First-principles data

Formula	Symmetry	Case	Method	Remark	Result	experimental value
La2YAlO6	I4/m, No. 87	-	DFT (PBEsol)	-	cell volume per atom 13 Å3/atom	-
TiZrCN	R3m	-2.4% uniaxial strain along [1-100], other dimensions held	r2SCAN meta-GGA	-	average distance from each atom to its closest neighbor 2.176 angstrom; shortest C–neighbor distance in the first coordination shell 2.142 angstrom; longest C–X distance (X = first-shell neighbor) 2.276 angstrom	-
FeCd2SeTe2	C2/m, No. 12	-	MACE-MPA-0 (machine-learned potential)	-	min. optical phonon freq. at Γ (imag. as negative) -51.34 cm⁻¹	-
Ni2Cu4Al	R3m	-2.4% biaxial strain in the (0001) plane	HSE03	doubtful	DOS spin polarization near EF -18.05 %	-
TiCoNi2	P4/mmm, No. 123	-	DFT (PBEsol)	-	total magnetic moment per atom 0.2 μB per atom	-
Mo3C2	P4/mbm, No. 127	using the Mo3B2 cell parameters	HSE06 hybrid DFT	-	calculated E_gap 0.0 eV	unstrained Mo3C2 (phase not stated): band gap = 0 eV (metallic, no gap)
Ba3MgTa2O9	P-3m1	-	r2SCAN meta-GGA	-	cell volume per atom 14 Å3/atom	volume = 13.65 Å³/atom (diffraction)
ordered WS0.5Se1.25Te0.25	P3m1, No. 156	-	GFN1-xTB (tight binding)	doubtful	reciprocal of the direction-averaged inverse hole effective mass 0.780 m0	-
Ta2Ga	I4/mmm, No. 139	-	DFT (PBEsol)	-	incompressibility 188 GPa	-
Zn2CdSe3	Cmc21	-	LAK	-	reciprocal of the direction-averaged inverse hole effective mass 0.371 m0	-
SrPb3V2O8	Amm2, No. 38	-	SevenNet-0 (machine-learned potential)	doubtful: it relaxed to a cell whose proportions differ from the given one's by over 8%; without LO-TO splitting	maximum zone-center phonon frequency (no LO-TO splitting) 641 cm⁻¹	-
Ag2PdO2	Immm	-	BEEF-vdW	-	DOS within ~0.2 eV of EF 0.165 states/eV per atom	-
Nb5WCo4	P4/mmm, No. 123	+1.5% strain along [001], no Poisson relaxation	SOGGA	-	DOS within ~0.2 eV of EF 1.171 states/eV per atom; energy difference ΔE with respect to the unstrained lattice 3.202 meV atom⁻¹; uniaxial stress (tension positive) 5.139 GPa	-
Y2MnZrS6	R3, No. 146	(10-10) biaxial strain, ε = +1.6%	DFT (PBEsol)	-	cell volume per atom 22 Å3/atom	-
weberite-type Ag2Te2O7	-	(001) biaxial strain, ε = -0.75%	r2SCAN meta-GGA	-	a-axis length 7.236 angstrom; lattice constant b 10.14 angstrom; unit-cell edge length c 7.641 angstrom; crystal density 6.905 g cm⁻³; average distance from each atom to its closest neighbor 1.990 angstrom; shortest Ag–neighbor distance in the first coordination shell 2.344 angstrom	Ag2Te2O7 (Imma): a = 7.266, b = 10.143, c = 7.602 Å (on the paper's own axes)
PtAuAg2	R-3m	-	DFT (PBEsol)	-	cell volume per atom 16 Å3/atom	-